1. AsGa<sub>2</sub>In<sub>3</sub>P<sub>4</sub> (space group Cm), Hg atom occupying a Ga lattice site (site 2 of 2), 1 in 6: r2SCAN meta-GGA lattice constant a 13.55 Å, lattice constant b 4.090 Å, lattice constant c 10.03 Å, mean distance from the doped site to its 4 nearest neighbours 2.545 Å, change in volume per atom 1.280 %
2. BeF<sub>4</sub>Sr (space group P2<sub>1</sub>/c), Ga atom occupying a Be lattice site, 1 in 8: HSE06 hybrid DFT lattice constant a 5.488 Å, lattice constant b 8.240 Å, lattice constant c 8.612 Å, mean distance from the doped site to its 4 nearest neighbours 1.911 Å, change in volume per atom 3.342 %
3. NpAl4 (space group Imma), In substituting for Al (11-fold site), 6.25% In: DFT (PBEsol) (remark: not the ground state) lattice constant a 4.436 Å, lattice constant b 6.061 Å, lattice constant c 13.84 Å, mean distance from the doped site to its 11 nearest neighbours 2.960 Å, change in volume per atom 2.120 %
4. CrO<sub>4</sub>Sc (space group I4<sub>1</sub>/amd), vanadium atom occupying a Cr lattice site, 1 in 6: r2SCAN meta-GGA lattice constant a 6.771 Å, lattice constant c 6.076 Å, mean distance from the doped site to its 4 nearest neighbours 1.701 Å, change in volume per atom 0.208 %
5. La<sub>5</sub>S<sub>8</sub>Y<sub>3</sub> (space group R-3m), Sr atom occupying a La lattice site (site 1 of 3), 1 in 10: r2SCAN meta-GGA lattice constant a 8.089 Å, lattice constant c 20.20 Å, mean distance from the doped site to its 6 nearest neighbours 2.876 Å, change in volume per atom 0.153 %
6. BiSbSc<sub>2</sub>Ti<sub>2</sub> (space group I4mm), Sn atom occupying a Sb lattice site, 1 in 5: r2SCAN meta-GGA lattice constant a 4.083 Å, lattice constant c 15.54 Å, mean distance from the doped site to its 9 nearest neighbours 2.918 Å, change in volume per atom 0.322 %
7. B<sub>4</sub>H<sub>16</sub>LiY (space group P-42m): r2SCAN+D3(BJ) lattice constant a 6.094 Å
8. Nb<sub>3</sub>Ni (space group Pm-3n), Fe atom occupying a Ni lattice site, 1 in 8: r2SCAN meta-GGA lattice constant a 5.068 Å, mean distance from the doped site to its 12 nearest neighbours 2.819 Å, change in volume per atom -0.075 %
9. Ga3AlAs4 (space group P-4m2): r2SCAN meta-GGA lattice constant a 4.014 Å, lattice constant c 11.32 Å
10. S<sub>5</sub>SeSn<sub>4</sub>Te<sub>2</sub> (space group Pm), P atom occupying a S lattice site (site 3 of 5), 1 in 10: r2SCAN+D3(BJ) lattice constant a 6.511 Å, lattice constant b 3.762 Å, lattice constant c 12.57 Å, mean distance from the doped site to its 3 nearest neighbours 2.564 Å, change in volume per atom 0.016 %
11. Ge<sub>2</sub>Pt (space group Pnnm): r2SCAN meta-GGA lattice constant a 5.763 Å, lattice constant b 6.218 Å, lattice constant c 2.970 Å, density 10.62 g/cm³, mean distance to the nearest neighbour 2.506 Å, shortest distance between two atoms 2.500 Å [experiment: a = 5.779, b = 6.197, c = 2.914 Å (diffraction, on the paper's own axes)]
12. BaAuSn3 (space group I4mm): r2SCAN meta-GGA lattice constant a 5.061 Å, lattice constant c 11.17 Å, density 8.016 g/cm³, mean distance to the nearest neighbour 2.962 Å, shortest distance between two atoms 2.731 Å [experiment: a = 4.997, c = 11.111 Å (293 K, diffraction)]
13. IrYZn (space group P31m): r2SCAN meta-GGA lattice constant a 7.078 Å, lattice constant c 3.916 Å
14. In6GaN7 (space group I-4m2), As substituting for N (site 1 of 4), 14.3% As: r2SCAN meta-GGA lattice constant a 3.586 Å, lattice constant c 35.87 Å, mean distance from the doped site to its 4 nearest neighbours 2.483 Å, change in volume per atom 10.18 %
15. Ag<sub>3</sub>ScZn<sub>2</sub> (space group P6<sub>3</sub>/mmc): r2SCAN meta-GGA lattice constant a 4.507 Å, lattice constant c 11.72 Å
16. Ga<sub>2</sub>MgTe<sub>4</sub> (space group R-3m), I atom occupying a Te lattice site (3-fold site), 6.25% I: r2SCAN+D3(BJ) lattice constant a 4.253 Å, lattice constant c 41.51 Å, mean distance from the doped site to its 3 nearest neighbours 2.888 Å, change in volume per atom 0.950 %
17. AlCuLu (space group P31m): r2SCAN meta-GGA lattice constant a 7.004 Å, lattice constant c 3.784 Å
18. L10 AuCu (space group P4/mmm), Ag atom occupying an Au lattice site, 1 in 16: r2SCAN meta-GGA lattice constant a 2.869 Å, lattice constant c 3.525 Å, mean distance from the doped site to its 12 nearest neighbours 2.751 Å, change in volume per atom -0.056 %
19. Ba<sub>2</sub>O<sub>6</sub>SrTa (space group P2<sub>1</sub>/c), Na atom occupying a Sr lattice site, 1 in 4: r2SCAN meta-GGA lattice constant a 6.148 Å, lattice constant b 6.086 Å, lattice constant c 10.56 Å, mean distance from the doped site to its 6 nearest neighbours 2.368 Å, change in volume per atom -1.597 %
20. GaIn<sub>5</sub>P<sub>2</sub>Sb<sub>4</sub> (space group Cm): r2SCAN meta-GGA lattice constant a 23.06 Å, lattice constant b 4.430 Å, lattice constant c 7.686 Å
21. OsRuTe<sub>4</sub> (space group P2/m), Bi atom occupying an Os lattice site, 1 in 4: r2SCAN meta-GGA lattice constant a 5.449 Å, lattice constant b 4.134 Å, lattice constant c 6.593 Å, mean distance from the doped site to its 6 nearest neighbours 2.987 Å, change in volume per atom 6.750 %
22. Cd<sub>4</sub>Pd<sub>3</sub> (space group Immm): r2SCAN meta-GGA lattice constant a 3.092 Å, lattice constant b 3.598 Å, lattice constant c 22.11 Å, density 10.38 g/cm³, mean distance to the nearest neighbour 2.823 Å, mean distance from Pd to its 12 nearest neighbours 2.929 Å
23. zinc-blende InP (space group F-43m), Ta substituting for In, 1 in 16: r2SCAN meta-GGA lattice constant a 5.894 Å, mean distance from the doped site to its 4 nearest neighbours 2.450 Å, change in volume per atom -0.532 %
24. ε-Ag<sub>3</sub>Sn (space group Pmmn): r2SCAN meta-GGA (remark: doubtful: the k-mesh, or the interpolation on it, may be too coarse) lattice constant a 4.813 Å, lattice constant b 6.020 Å, lattice constant c 5.202 Å [experiment: a = 4.78, b = 5.968, c = 5.184 Å (diffraction, on the paper's own axes)]
25. zircon-type HoO<sub>4</sub>V: DFT (PBEsol) lattice constant a 7.102 Å, lattice constant c 6.216 Å, density 5.928 g/cm³, mean distance to the nearest neighbour 1.804 Å, shortest distance between two atoms 1.708 Å [experiment: a = 7.123, c = 6.289 Å (zircon, powder XRD)]
26. BCaFe (space group P4/nmm): r2SCAN meta-GGA lattice constant a 3.628 Å, lattice constant c 8.137 Å
27. Ac2MnNiO6 (space group C2/m), Ge substituting for Mn, 1 in 4: r2SCAN meta-GGA lattice constant a 9.614 Å, lattice constant b 5.545 Å, lattice constant c 5.567 Å, mean distance from the doped site to its 6 nearest neighbours 1.896 Å, change in volume per atom 0.466 %
28. Cl<sub>6</sub>Cs<sub>2</sub>ErNa (space group Fm-3m): DFT (PBEsol) lattice constant a 10.62 Å [experiment: a = 10.704 Å (elpasolite (cubic K2NaAlF6 type), powder X-ray diffraction)]
29. La2Ni3Ga2 (space group P21/m): r2SCAN meta-GGA lattice constant a 4.105 Å, lattice constant b 7.028 Å, lattice constant c 9.242 Å
30. AuGa<sub>2</sub>La (space group R-3m), Ge atom occupying a Ga lattice site, 1 in 16: r2SCAN meta-GGA lattice constant a 4.351 Å, lattice constant c 16.24 Å, mean distance from the doped site to its 10 nearest neighbours 2.987 Å, change in volume per atom -0.058 %
31. CuCNSe (space group R3m): HSE06 hybrid DFT lattice constant a 4.110 Å, lattice constant c 16.82 Å, density 3.412 g/cm³, mean distance to the nearest neighbour 1.515 Å, mean distance from Se to its nearest neighbour 1.821 Å
32. CuF<sub>3</sub> (space group P6<sub>3</sub>22), Ag atom occupying a Cu lattice site, 1 in 6: r2SCAN meta-GGA lattice constant a 4.758 Å, lattice constant c 4.523 Å, mean distance from the doped site to its 6 nearest neighbours 2.024 Å, change in volume per atom 4.516 %